TiPtS₂Se₂, sheet | r²SCAN | computed direct gap Eg,dir: 0.986 eV
SnGeO₄ (Cmmm, No. 65), (001) plane strained biaxially by +1%, remaining dimensions unchanged | PET-MAD-S 1.6 (machine-learned potential) | E_strained − E_unstrained: 3.035 meV atom⁻¹ | mean in-plane normal stress in the tension-positive convention: 4.399 GPa
hexagonal Pd₂Ge | GGA-PBEsol | atomic volume: 15 A^3/atom
demicheleite-(Br) (BiSBr) (Pnma, No. 62) | r²SCAN+D3(BJ) | unit-cell edge length a: 8.236 Å | unit-cell edge length b: 4.059 Å | lattice parameter c: 9.856 Å | ρ_calc: 6.469 g cm⁻³ | mean nearest-neighbour (NN) spacing: 2.748 Å | minimum first-shell distance around S: 2.606 Å [experiment: a = 8.155, b = 4.064, c = 9.86 Å (powder X-ray diffraction, on the paper's own axes), density = 6.83 g/cm³ (298 K, X-ray)]
RhCu (Pmma, No. 51) | LDA (remark: doubtful: it includes the strain energy of another functional's geometry) | ΔE vs. P6̄m2 order: 30.12 meV atom⁻¹
cubic CsPbBr3 (Pm-3m) | GLLB-SC | electron effective mass m*: 0.25 m₀
RbBa₂PCl₂ (P6̄m2, No. 187), in the CsBa₂PCl₂ lattice | PBE0 | computed direct gap Eg,dir: 2.542 eV
CoAuCu₂Sn₄ (P3m1, No. 156) | LDA | density of electronic states g(E) within roughly 0.2 eV on either side of the Fermi level: 0.446 states/eV per atom
TiNbAlC (P-6m2) | RPBE (remark: doubtful: it includes the strain energy of another functional's geometry) | formation energy: -0.7 eV per atom
VMoBr₆ (P3̄1m, No. 162) | PET-OMat-S (machine-learned potential) (remark: doubtful: it includes the strain energy of another functional's geometry) | formation energy: -0.9 eV per atom
MoO₃ (Pna2₁, No. 33), applied [001]–[010] shear of +2.25% | RPBE | computed direct gap Eg,dir: 1.430 eV [experiment: MoO3 (orthorhombic alpha-MoO3, Pnma): smallest direct gap = 3.2 eV (nanostructure, diffuse reflectance spectroscopy)]
TlGaS₂, sheet | r²SCAN (remark: doubtful) | ionization energy: 6.9 eV
TaWIr2 (P4/mmm) | r²SCAN | density of electronic states g(E) within roughly 0.2 eV on either side of the Fermi level: 0.583 states/eV per atom | mean magnitude of the group velocity on the Fermi surface: 6.528 10⁵ m/s
ScAlO₃ (R3c, No. 161) | SevenNet-l3i5+D3(BJ) (machine-learned potential) | bulk modulus: 194 GPa [experiment: ScAlO3 (GdFeO3-type perovskite, Pnma): bulk modulus = 218 GPa (isothermal, from high-pressure compression)]
Co₂SSe (P4mm, No. 99) | rev-vdW-DF2 | density of electronic states g(E) within roughly 0.2 eV on either side of the Fermi level: 1.093 states/eV per atom | mean magnitude of the group velocity on the Fermi surface: 2.325 10⁵ m/s | spin polarization near EF: 24.53 % | maximum atom-resolved spin moment: 0.213 μB
rock-salt SnSe (Fm3̄m, No. 225), (001) biaxial strain, ε = +0.8% | GGA-PBEsol (remark: without LO-TO splitting) | maximum zone-center phonon frequency (no LO-TO splitting): 37 cm-1